A neutral Sn-site vacancy (V_Sn) (site 2 of 4) in trigonal AuCu3Sn4 (P-3m1) (48-atom cell) was studied in PBEsol, where its near-Fermi-level density of states (DOS, window half-width ≈ 0.4 eV) equals 0.347 states/eV per atom.
A N substitutional on S (N_S) in rhombohedral GdKS2 (R-3m) (12.5% N) was studied in DD-RSH-CAM (remark: doubtful: the run may have ended in a false, metastable or unconverged electronic or spin state), where its computed largest gap near EF equals 2.536 eV, its computed energy separation between the highest filled and lowest empty states equals 0.000 eV and its net spin magnetization integrated over the cell equals 27 μB. Experiment gives GdKS2 (R-3m) an optical gap of 3.76 eV (at room temperature, from photoluminescence excitation spectra, on an Eu-doped single crystal).
A Ti substitutional on vanadium (Ti_V) in zircon-type scandium orthovanadate (I41/amd) (1 in 8) was studied in HSE06, where its computed largest gap near EF equals 3.542 eV, its computed energy separation between the highest filled and lowest empty states equals 0.714 eV, its net spin magnetization integrated over the cell equals 1 μB and its maximum local spin moment equals 0.225 μB. Measurements on undoped ScVO4 (I41/amd) find an optical gap of 3.49 eV (77 K, lowest band of the luminescence excitation spectrum).
An Ir substitutional on Co (Ir_Co) in cubic CoPt7 (Fm-3m) (1 in 4) was studied in HSEsol (remark: doubtful), where its net spin magnetization integrated over the cell equals 21.63 μB.
A Ce substitutional on Sr (Ce_Sr) in cubic perovskite strontium metasilicate (1 in 8) was studied in r²SCAN (remark: doubtful), where its net spin magnetization integrated over the cell equals 1.482 μB and its maximum local spin moment equals 1.126 μB.
Within r²SCAN+D3(BJ)-ATM+SOC, a neutral Se-site vacancy (V_Se) in rhombohedral CaSSeY (R3m) (28-atom cell, from the pure elements) (remark: doubtful: it includes the strain energy of another functional's geometry) is found to have a formation energy E_f of 4.91 eV.
The (0001) face of trigonal In3Ir2 (P-3m1) (5.5 Å film) was studied in r²SCAN+SOC, where its computed Eg equals 0.00 eV.
Within HSE06, the (110) face of tetragonal CaS3Sn2 (I4/mmm) (8.6 Å film) (remark: doubtful: the reference from which the result counts may be unsound) is found to have a surface energy of 0.29 J/m².